First-principles data

When ordered Cd<sub>0.5</sub>Zn<sub>0.5</sub>S<sub>0.75</sub>Se<sub>0.25</sub> (Cmm2, No. 35) (under uniaxial strain of +1.2% in the [010] direction) is calculated with hybrid DFT (HSE06), the calculated smallest direct gap is 2.247 eV.

We ran DFT (r2SCAN) on CaMnSi2O6 (R-3) and found that its calculated band gap is 1.78 eV.

When ordered In<sub>0.75</sub>Ga<sub>0.25</sub>P<sub>0.25</sub>Sb<sub>0.75</sub> (Pm, No. 6) (applied [001]–[010] shear of +1.5%) is calculated with DFT-PBEsol (remark: without LO-TO splitting), the highest zone-center phonon is 283 cm-1.

We ran DFT-PBEsol on InPtY<sub>2</sub> (P4/mmm, No. 123) and found that its calculated band gap is 0.00 eV.

We ran SevenNet-0 (machine-learned potential) on InScO (R-3m, No. 166) (remark: doubtful: it relaxed to a cell whose proportions differ from the given one's by over 8%) and found that its volume is 19.0 Å³/atom.

When Ta<sub>4</sub>GeP<sub>3</sub> (C2, No. 5) is calculated with OFR2, the formation energy is -0.72 eV/atom.

When MgLi<sub>2</sub>I<sub>4</sub> (C2/m, No. 12) is calculated with G0W0+BSE, the refractive index at 589 nm with excitons is 1.993.

We ran r²SCAN+SOC on Sn2CGe (P63mc) (-1.2% biaxial strain in the (10-10) plane) and found that its volume is 21.7 Å³/atom.

When Ir2CoAl3 (P-3m1) is calculated with v2-sregTM, the density of states within about 0.2 eV of the Fermi level is 0.441 states/eV per atom.

We ran DFT (LDA) on ZnCu<sub>2</sub>Br<sub>4</sub> (P-42m, No. 111) and found that its formation energy is -0.75 eV/atom.

When FeCu<sub>2</sub>I<sub>4</sub> (I-42m, No. 121) is calculated with hybrid DFT (HSE06), the lattice constant a is 6.158 Å, the lattice constant c is 12.20 Å, the density is 4.957 g/cm³ and the mean distance to the nearest neighbour is 2.648 Å.

We ran DFT-PBEsol on Ce3CrN (Pm-3m) (remark: doubtful) and found that its volume is 21.6 Å³/atom.

We ran EAM (force field) on Mo (ε<sub>biax</sub> = +0.8% in the (111) plane) and found that its energy relative to the unstrained cell is 2.677 meV/atom and its mean in-plane stress, positive in tension is 3.415 GPa.

When Cd2Zn3S3Te2 (R3m) is calculated with PET-MAD-S 1.6 (machine-learned potential), the volume is 25.3 Å³/atom.

We ran DFT (LDA) on Au<sub>3</sub>Ti (Fmmm, No. 69) and found that its density of states within about 0.4 eV of the Fermi level is 0.743 states/eV per atom.

When SnTa<sub>2</sub> (I4/mmm, No. 139) is calculated with DFT-PBEsol, the density of states within about 0.2 eV of the Fermi level is 0.450 states/eV per atom, the mean Fermi velocity is 5.039 10⁵ m/s, the Drude plasma energy (mean over directions) is 4.300 eV, the Drude plasma energy (in the basal plane) is 4.092 eV, the Drude plasma energy (along c) is 4.689 eV and the resistivity times mean free path, ρλ (mean over directions) is 16.02 10⁻¹⁶ Ω m².

When TaTe<sub>4</sub> (P4/mcc, No. 124) (under uniaxial strain of +0.8% in the [001] direction) is calculated with hybrid DFT (HSE06), the calculated band gap is 0.00 eV. When unstrained TaTe4 (P4/mcc) is measured, the band gap is 0 eV (metallic, no gap).

We ran DFT (r2SCAN) on ordered WNbGe<sub>1.5</sub>Si<sub>2.5</sub> (P4mm, No. 99) and found that its density of states within about 0.4 eV of the Fermi level is 0.247 states/eV per atom.

When Rb<sub>2</sub>H<sub>2</sub>Se (C2/c, No. 15) (lattice parameters set to Rb<sub>2</sub>H<sub>2</sub>Te values) is calculated with DD-RSH-CAM, the calculated band gap is 4.76 eV.

We ran DFT-PBEsol on YIn2Al (P4/mmm) and found that its lowest optical phonon at the zone centre (negative if imaginary) is 96.77 cm⁻¹, its resistivity from phonons at 300 K (in the basal plane) is 11.69 μΩ cm, its resistivity from phonons at 300 K (along c) is 13.62 μΩ cm, its electron-phonon coupling constant λ is 0.412 and its electrons' mean free path at 300 K is 10.22 nm.

When TlScS<sub>2</sub> (R-3m, No. 166) is calculated with DFT (r2SCAN), the density is 5.580 g/cm³, the mean distance to the nearest neighbour is 2.754 Å, the lattice constant a is 3.798 Å, the lattice constant c is 22.40 Å and the mean distance from the Sc site to its 6 nearest neighbours is 2.608 Å.

When Zr2ZnAl (P4/mmm) is calculated with DFT-PBEsol, the resistivity at 300 K is 33.5 μΩ cm.

We ran DFT (r2SCAN) on ZnRhIrSi (F-43m, No. 216) and found that its calculated band gap is 0.00 eV.

When ScAsS<sub>2</sub> (P1, No. 1) is calculated with DFT-PBEsol (remark: doubtful), the mean electronic relative permittivity is 9.235 and the long-wavelength refractive index (mean over directions) is 3.039.

We ran DFT-PBEsol on LuKTe<sub>2</sub> (R-3m, No. 166) (lattice parameters set to KSmTe<sub>2</sub> values) and found that its mean distance to the nearest neighbour is 3.203 Å and its mean distance from the Lu site to its 6 nearest neighbours is 3.082 Å.

When ottemannite (Sn<sub>2</sub>S<sub>3</sub>) (under uniaxial strain of +0.5% in the [010] direction) is calculated with hybrid DFT (HSE06), the lattice constant a is 9.236 Å, the lattice constant b is 3.760 Å, the lattice constant c is 14.57 Å, the density is 4.378 g/cm³, the mean distance to the nearest neighbour is 2.552 Å and the shortest distance from S to its first shell of neighbours is 2.508 Å. Experiment gives Sn2S3 (Pnma) a = 8.864, b = 3.747, c = 14.02 Å (diffraction, on the paper's own axes). Experiment gives unstrained Sn2S3 (ottemannite, Pnma) a density of 4.806 g/cm³ (calculated from X-ray cell).

When In7Al (Fm-3m) is calculated with DFT (LDA) (remark: doubtful), the density of states within about 0.2 eV of the Fermi level is 0.452 states/eV per atom.

We ran AM05 on ordered Cs<sub>0.5</sub>Rb<sub>0.5</sub>GaO<sub>2</sub> (I-4, No. 82) and found that its hole mass (harmonic mean over directions) is 2.402 m_e.

When BaSe<sub>3</sub> (P-42<sub>1</sub>m, No. 113) is calculated with PET-MAD-S 1.6 (machine-learned potential), the mean lattice thermal conductivity at 300 K is 0.897 W/(m K), the lattice thermal conductivity across the c axis at 300 K is 0.905 W/(m K), the lattice thermal conductivity along the c axis at 300 K is 0.880 W/(m K) and the mean lattice thermal conductivity at 300 K with a single isotope of each element is 0.900 W/(m K). Experiment gives it a thermal conductivity of 1.07 W/(m K) (polycrystal, 295 K, total thermal conductivity of a semiconductor).

When KAuCl2 (potassium gold chloride) (P63/mmc) is calculated with MS0, the volume is 38.3 Å³/atom.

When Al<sub>4</sub>Mo<sub>2</sub>Y (I4/mmm, No. 139) is calculated with MACE-MPA-0 (machine-learned potential), the volume is 17.6 Å³/atom.

We ran PET-OMat-S (machine-learned potential) on VSe (P-6m2, No. 187) and found that its volume is 16.0 Å³/atom. In the lab, VSe (P63/mmc) shows a volume of 16.59 Å³/atom (diffraction).